Simulation summary

Ag2LaSbTe3S (Pm)
functional: PET-OMat-S+D3(BJ) (machine-learned potential)
bulk modulus: 48 GPa

Zr3Ti3Sn2Pb (P-62m)
functional: optB88-vdW
density of states within about 0.2 eV of the Fermi level: 0.681 states/eV per atom

SrAgAl (P-62m)
functional: vdW-DF2
density of states within about 0.2 eV of the Fermi level: 0.584 states/eV per atom

ZrTiSi (Pnma), on the lattice of ZrNiSi
functional: r²SCAN
mean distance to the nearest neighbour: 2.493 Å
mean distance from the Ti site to its 4 nearest neighbours: 2.447 Å

SrZn5Se6 (C2/m)
functional: HSE06
formation energy: -0.8 eV/atom

orthorhombic LaTiO3 (Pnma), uniaxial [001] strain of +0.8%
functional: GGA-PBEsol
volume: 12 Å³/atom
measured: unstrained LaTiO3 (Pnma): volume 12.52 Å³/atom (diffraction)

CoAu3 (Pm-3m)
functional: r²SCAN
remark: not the ground state; doubtful
spin polarisation near the Fermi level: -19.29 %

GaAl5SbAs5 (Pmm2), +3% shear strain between [100] and [010]
functional: rMS-RPBEl
mean electron effective mass: 0.19 m_e

InTi4NiSe8 (F-43m)
functional: GGA-PBEsol
bulk modulus: 87 GPa

CdZn5 (P-62m)
functional: GGA-PBEsol
density of states within about 0.2 eV of the Fermi level: 0.318 states/eV per atom

CdI2-type ZrTe2
functional: rev-vdW-DF2
volume: 30 Å³/atom

ZrTe3Se (Ama2)
functional: HSE06
density of states within about 0.2 eV of the Fermi level: 0.111 states/eV per atom
shear modulus (Hill average): 25.62 GPa
Young's modulus (Hill average): 60.63 GPa
Poisson's ratio (Hill average): 0.183
longitudinal speed of sound in a polycrystal: 3.293 km/s
transverse speed of sound in a polycrystal: 2.050 km/s

Mg5TeSe4 (Immm), +2% biaxial strain in the (100) plane
functional: r²SCAN
volume: 22 Å³/atom

InPbSb (Cm)
functional: HSE06
theoretical band gap: 0.0 eV

UCoGa5 (P4/mmm)
functional: r2SCAN+rVV10+SOC
volume: 17 Å³/atom
measured: volume 17.21 Å³/atom (diffraction)

Cs2BaPb2Te4 (C2/m)
functional: GGA-PBEsol
hole mass (harmonic mean over directions): 0.995 m_e